Calculated properties

Crystal, Space group, Case, Method, Remark, Result, experiment
rhombohedral Au2 Ba1 Ga1, "R-3m, no. 166", -, AM05, -, N(E) within ~0.2 eV of E_F 0.464 states/eV per atom; average Fermi velocity 6.940 10⁵ m/s, -
trigonal C3 Hf3 Ti2 W1, "P3m1, no. 156", -, rev-vdW-DF2, -, N(E) within ~0.2 eV of E_F 0.760 states/eV per atom, -
tetragonal Co2 Zn1 Zr1, "I4/mmm, no. 139", lattice parameters set to VCo2Zn values, DFT-PBEsol, -, N(E) within ~0.2 eV of E_F 0.285 states/eV per atom; average Fermi velocity 4.107 10⁵ m/s; maximum atom-resolved spin moment 0.000 μB, -
WPtCu, P4/nmm, -, DFT-PBEsol, -, N(E) within ~0.2 eV of E_F 0.445 states/eV per atom; modulus of rigidity (Hill average) 100.9 GPa; isotropic Young's modulus in the Voigt–Reuss–Hill (VRH) scheme 266.7 GPa; elastic constant C11 471.1 GPa; elastic constant C12 133.9 GPa; elastic constant C13 186.4 GPa, -
cubic Cu1 Ga1 Rh2, "Fm-3m, no. 225", -, DFT-PBEsol, -, "N(E) within ~0.2 eV of E_F 0.997 states/eV per atom; average Fermi velocity 3.446 10⁵ m/s; isotropically averaged Drude plasma energy 5.928 eV; bulk resistivity × MFP, directional mean 7.132 10⁻¹⁶ Ω m²", -
TiRu2Al3, P4/mmm, -, DFT (r2SCAN), -, "N(E) within ~0.2 eV of E_F 0.618 states/eV per atom; isotropically averaged Drude plasma energy 4.574 eV; basal-plane Drude plasma energy ħω_p 5.011 eV; c-axis Drude plasma frequency 3.540 eV; bulk resistivity × MFP, directional mean 11.20 10⁻¹⁶ Ω m²; in-plane ρ_0 × λ (⊥ c) 9.203 10⁻¹⁶ Ω m²", -
Mg3ZnTe4, R-3m, -, optB86b-vdW, -, N(E) within ~0.2 eV of E_F 0.215 states/eV per atom, -
cubic NiSi2 (nickel disilicide), "Fm-3m, no. 225", "+4.5% shear, axes [110] and [001]", hybrid DFT (HSE06), -, N(E) within ~0.2 eV of E_F 0.242 states/eV per atom; average Fermi velocity 7.327 10⁵ m/s; strain energy per atom 5.983 meV per atom; shearing stress 3.765 GPa, -
tetragonal Al4 Cu1 Ir2 Ru1, "P4mm, no. 99", -, LDA (VWN), -, N(E) within ~0.2 eV of E_F 0.237 states/eV per atom, -
ScNi2P2, P-3m1, -, WC, -, N(E) within ~0.2 eV of E_F 0.804 states/eV per atom, -
L12 Pt3In, "Pm-3m, no. 221", -, optB88-vdW, -, N(E) within ~0.2 eV of E_F 0.814 states/eV per atom; average Fermi velocity 3.738 10⁵ m/s, -
β-zirconium monosilicide, -, -, LAK, -, N(E) within ~0.2 eV of E_F 0.262 states/eV per atom; average Fermi velocity 5.160 10⁵ m/s, -
cubic NbO (niobium(II) oxide), "Pm-3m, no. 221", +0.5% uniaxial deformation along [111], OFR2, -, N(E) within ~0.2 eV of E_F 0.361 states/eV per atom; strain energy per atom 0.259 meV per atom; longitudinal stress in uniaxial tension (+) or compression (−) 1.489 GPa, -
tetragonal Mn3 Nb2 Sc1, "P4/mmm, no. 123", at 2 GPa, hybrid DFT (HSE06), "doubtful: the run may have ended in a false, metastable or unconverged electronic or spin state", N(E) within ~0.2 eV of E_F 0.448 states/eV per atom; spin polarization near E_F -42.46 %; maximum atom-resolved spin moment 4.069 μB, -
fcc erbium dihydride, -, "biaxially strained by +2% in the (110) plane, cell otherwise fixed", DFT-PBEsol, -, N(E) within ~0.2 eV of E_F 2.400 states/eV per atom; average Fermi velocity 0.505 10⁵ m/s; spin polarization near E_F -90.28 %; maximum atom-resolved spin moment 2.481 μB; strain energy per atom 4.425 meV per atom; mean in-plane stress (negative in compression) 3.139 GPa, "unstrained ErH2 (Fm-3m): ordered moment = 2.75 μB (powder, for Er, 166Er Mössbauer hyperfine field)"
trigonal Pt3 Si2, "P-3m1, no. 164", -, WC, -, N(E) within ~0.2 eV of E_F 0.368 states/eV per atom, -